We ran DFT (r2SCAN) on Al substituting for Ni in amorphous Ni$_{55}$W$_{45}$ (average over sites) (remark: this method missed its lab check; a learned potential made the glass; only 1 site gave a value; sites were chosen for an easy hop of the host's atom) and found that its ΔE$_a$ vs Ni self-diffusion, vacancy hop (barrier difference − binding) is -0.40 eV.
We ran DFT (r2SCAN) on 1/6[11$\bar{2}$](111) slip in As1 B1 [F$\bar{4}$3m] (glide set, 3% compressive strain normal to the slip plane, including the work done against the constant normal stress) (remark: not checked against measurements) and found that its unstable stacking-fault energy, relaxed only along the normal is 2696 mJ/m², its position of the unstable stacking fault as a fraction of the slip vector (normal relaxation only) is 0.5, its theoretical shear strength from the maximum slope of the γ-surface slip path, with relaxation only perpendicular to the slip plane is 46.29 GPa and its generalized stacking fault energy (GSFE) at the end of the slip path, relaxed only normal to the fault plane is 120 mJ/m².
We ran rev-vdW-DF2 on bond scission in cyclo[C(CH$_2$CH$_3$)(SiCl$_2$)CHCHCHCH]* giving (EtCp)* and SiCl$_2$* on the Ni-terminated (100) facet of δ-Ni$_2$Si (cell edges b < a < c) and found that its C-Si separation at the saddle point for the dissociating bond is 3.06 Å, its magnitude of the imaginary frequency at the transition state in the rigid-slab approximation is 68 cm-1, its q$_{Bader}$(ads) at the TS is -0.15 e and its ZPE correction to the forward barrier is -0.06 eV.
When the coincidence interface of RuAl(110) with N-terminated TiN(111) (13:21 supercell match, relative rotation 11.3°, with the strain (1.7% and -1.2%) applied to TiN) is calculated with DFT (r2SCAN) (remark: an idealized interface), the minimum interfacial Al-N distance is 1.88 Å, the minimum interfacial Al-Ti distance is 2.77 Å, the minimum interfacial Ru-N distance is 1.94 Å and the minimum interfacial Ru-Ti distance is 2.65 Å.
We ran DD-r2SCAN + one-dimensional multiphonon theory with HSE06 coupling on Rh on Hf's site in monoclinic HfO2 [P21/c] (net spin 1 μB at charge -2 and 0 μB at charge -3, in a metastable form at charge -3) (remark: a lower electronic state was found; one vibration describes it poorly; depends on where the coupling is taken; such values missed their lab check badly, and real capture can be far faster) and found that its electron-capture cross section of the -2 charge state at room temperature, direct multiphonon process is 1.6e-20 cm².
When a surface Ga atom (bonded to O and 3 N; 1.8 Å below the surface's top heavy atom; one of 12 alike) of GaN(0001), with OH on three in four of the top Ga atoms and H2O on the rest is calculated with r2SCAN ΔSCF on r2SCAN+rVV10 geometries (remark: its lab check passed, but had no case like this; the slab has an unscreened polarization field; the surface is metastable, as it has a lower form), the final-state component of the Ga 2p3/2 CLS (referenced to the substrate line) is 0.31 eV.
We ran r2SCAN-D4//ωB97X-D3(BJ) on the gas-phase dissociative ionization e⁻ + SiH3(tBu) → SiH3 + tBu⁺ + 2 e⁻ (remark: not checked against measurements) and found that its thermodynamic energy threshold E$_{thr}$ at 0 K is 9.72 eV.
When a free-standing (111) nanofilm (thickness 0.68 nm) of Pt [Fm$\bar{3}$m] (d = 3 ML, current parallel to [1$\bar{2}$1], T = 300 K) is calculated with RPBE on rescaled PBEsol geometries (remark: not checked against measurements), the Sharvin conductance per width G$_{Sh}$/W at a Fermi-level offset of -0.2 eV is 17.3 G₀/nm, the Sharvin conductance per width G$_{Sh}$/W at a Fermi-level offset of -0.1 eV is 17.5 G₀/nm, the Sharvin conductance per width G$_{Sh}$/W at a Fermi-level offset of +0.1 eV is 13.9 G₀/nm and the Sharvin conductance per width G$_{Sh}$/W at a Fermi-level offset of +0.2 eV is 13.6 G₀/nm.
We ran DFT (r2SCAN) on B on Ge's site in zinc-blende SiGe [F-43m] (an ordered alloy, charge -1) (remark: such values missed their lab check; one k-point can split like atoms by about 0.3 eV; the frozen core may make Si's shifts 10 to 20% too large) and found that its initial-state Si 2p core-level binding-energy shift relative to the perfect crystal, averaged over 4 atoms 2.1 Å from the defect center is -0.29 eV and its initial-state Si 2p core-level binding-energy shift relative to the perfect crystal, averaged over 4 atoms 4.6 Å from the defect center is -0.28 eV.
We ran scalar-relativistic PBE0 on an isolated pair of neutral Br and Ir atoms (lowest electronic state found, classical scattering by the repulsive part of the potential, by centre-of-mass energy) (remark: not checked against measurements) and found that its MTCS at 100 eV is 4.81 Å², its MTCS at 300 eV is 3.19 Å², its MTCS at 1000 eV is 1.82 Å² and its MTCS at 3000 eV is 1.01 Å².
When the reaction SiH3CH3(g) → SiH3* + CH3* (dissociative adsorption) at the two atoms of one dimer (bare Si and bare Si) on otherwise H-covered Si(001)-2×1 (2.36 nm² cell) is calculated with HSE06-D3(BJ)//r2SCAN+rVV10 with a CCSD(T) cluster correction (remark: r2SCAN+rVV10 missed its lab check on barriers), the activation barrier from the adsorbed state is 1.47 eV, the relative energy of the transition state (zero = separated reactants) is 1.02 eV, the activation energy of the reverse reaction is 3.39 eV and the overall activation energy, largest rise from any state to a later one is 1.47 eV.
We ran ωB97M-V/SMD//B3LYP-D4 on the second transition state in the aqueous cleavage of the B-N bond of B(OH)2-NHBH2 (a cluster model of boron nitride) by water (3 further explicit waters, in pure water, associative path; at this point: B-N breaks and 4 H transfers) and found that its Wiberg index of the scissile B–N bond to the leaving group is 0.62, its IAO net charge q(B) of the central atom is 0.87 e and its net atomic charge of the leaving N from IAO population analysis is -0.85 e.
When SiHBr$_3$(ads) on the mixed Mo–Si termination of tetragonal MoSi$_2$(110) is calculated with optB88-vdW//rev-vdW-DF2 (remark: the same calculation in rev-vdW-DF2 missed its lab check on binding energies), the adsorption free energy in the harmonic approximation at 200 °C and 10 Pa is -1.12 eV, the adsorption free energy in the harmonic approximation at 300 °C and 10 Pa is -0.86 eV and the adsorption free energy in the harmonic approximation at 400 °C and 10 Pa is -0.60 eV.
When a perfect crystal of bcc Mo (mode I loading normal to (114) at 0 K, fixed cross-section, no shear, slip suppressed by the minimum cell size, tension positive) is calculated with RPBE, the normal stress σ at a strain of 18% is 36.5 GPa, the normal stress σ at a strain of 21% is 37.1 GPa, the normal stress σ at a strain of 24% is 37.2 GPa, the normal stress σ at a strain of 24.75% is 37.2 GPa, the normal stress σ at a strain of 25.5% is 37.2 GPa and the normal stress σ at a strain of 27% is 37.2 GPa.
We ran DFT (r2SCAN) on NiAs-type PtBi and found that its lattice parameter a is 4.3787 Å and its c-axis length is 5.5443 Å. Measurements on it find a = 4.314, c = 5.493 Å (295 K, powder X-ray diffraction).
We ran HSE06 ΔSCF on r2SCAN+rVV10 geometries on a Hf atom (in C6H19HfInN3O2; bonded to O and 3 N) of the adsorbed product of the step In-O-H* + Hf(NMe2)4 → In-O-Hf(NMe2)3* + HNMe2 (earlier: InMe3 binds at O-H and loses Me as CH4, then H2O replaces the grafted group's Me with OH, releasing CH4 (twice)) on OH-terminated α-cristobalite SiO$_2$(101) bearing 4.9 single Si–OH groups per square nanometer (adsorbate coverage of 0.61 per nm²) (remark: its lab check passed, but had no case like this; its calibration, in a metal, may not carry over; the product may have lower forms; less sure for a transition metal in a compound) and found that its Hf 4f7/2 XPS binding energy referred to the vacuum level of the surface before adsorption and calibrated to a single measured peak is 21.45 eV.
When the transition state of the gas-phase protolysis Ir(acac)(CO)2 + HCOOH → Ir(HCOO)(CO)2 + Hacac (singlet path; Hacac: acetylacetone (enol), acac: acetylacetonate) is calculated with ωB97X-D3(BJ), the interatomic distance R(H-O) of the incipient bond is 1.18 Å and the MBO(H···O) for the bond being formed is 0.53.
We ran scalar-relativistic PBE0 on an isolated neutral Al–I atom pair (lowest-energy state found, zero impact parameter, as a function of c.m. collision energy) (remark: not checked against measurements) and found that its distance of closest approach at 1 eV is 1.866 Å, its distance of closest approach at 3 eV is 1.789 Å, its distance of closest approach at 10 eV is 1.617 Å, its distance of closest approach at 30 eV is 1.373 Å, its distance of closest approach at 100 eV is 1.051 Å and its distance of closest approach at 300 eV is 0.795 Å.
We ran RPBE//rev-vdW-DF2 on the reaction Ti(CH3CH(CH3)O)3(NH2)* → Ti(CH3CH(CH3)OH)(CH3CH(CH3)O)2(NH)* on N/Ti-terminated TiN(100) (remark: this method puts whole depositions too far uphill) and found that its reaction energy with each species adsorbed separately is 1.44 eV.
When a Zn atom (bonded to 4 O; 3.93 Å from the defect) at an O vacancy holding two H (charge +2; as one H on metal and a hydroxyl; the missing O was bonded to 4 In; nearest metals In at 1.9 Å, In at 2.2 Å, In at 2.3 Å, In at 2.3 Å and Zn at 3.5 Å) in a-InZnO (In:Zn = 1:1) is calculated with LAK on r2SCAN geometries (remark: such values missed their lab check; a learned potential made the glass), the C_Q(⁶⁷Zn) is 21.9 MHz.
We ran DFT (r2SCAN) on a substitutional P impurity at the Ge site (P$_{\mathrm{Ge}}$) in rutile GeO$_2$ [P4$_2$/mnm] (in the q = +1 charge state) and found that its distance between P and its 4 nearest O neighbours is 1.73 Å, its radial force constant k$_r$ between P and each of its 4 nearest O neighbours is 4.2 eV/Å², its distance from P to each of its 5th through 6th closest O neighbors is 1.79 Å and its P–O stretching force constant for the 5th to 6th nearest O atoms is -0.9 eV/Å².
When Cd3 In1 [Pm$\bar{3}$m] (single-crystalline, (001) top surface, in-plane current with I ⟂ [100], specularity parameter p = 0 at all surfaces) is calculated with PBEsol + a Boltzmann size-effect model (remark: not checked against measurements; its bulk resistivity comes from a calculation that missed its lab check; the lattice has imaginary phonons at 295 K in one or more functionals), the square-wire resistivity at 295 K and 5 nm linewidth is 25.4 micro-ohm cm, the square-wire resistivity at 295 K and 10 nm linewidth is 16.4 micro-ohm cm and the square-wire resistivity at 295 K and 20 nm linewidth is 11.9 micro-ohm cm.
When S substituting for Co at the Σ9 (221)[1-10] symmetric tilt grain boundary in fluorite CoSi2 (boundary loaded with 0.79 solute atoms per nm²) is calculated with DFT (r2SCAN) (remark: not checked against measurements; the solute's site lies off the boundary plane), the segregation energy from the same sort of site in bulk CoSi$_2$ (negative if bound) at the most stable site is 0.02 eV.
When the reaction [CH3O3S]* + HfCp(NMe2)3 → NMe2* + [CH3O3S]Hf(C5H5)(NMe2)2 (HfCp(NMe2)3 = (cyclopentadienyl)tris(dimethylamido)hafnium) at a full inhibitor layer of methanesulfonic acid (bound by MeSO3H → CH3SO3* + ½ H2; 5.4 per nm²) on bare Cu(111) (1.48 nm² cell) is calculated with r2SCAN+rVV10 (remark: not checked against measurements; a surface atom is drawn up, over an unknown barrier; the reference layer relaxed to a lower form), the adsorbed-product state energy with respect to the isolated reactants is 0.25 eV and the reaction energy from the separated reactants to the separated products is 0.91 eV.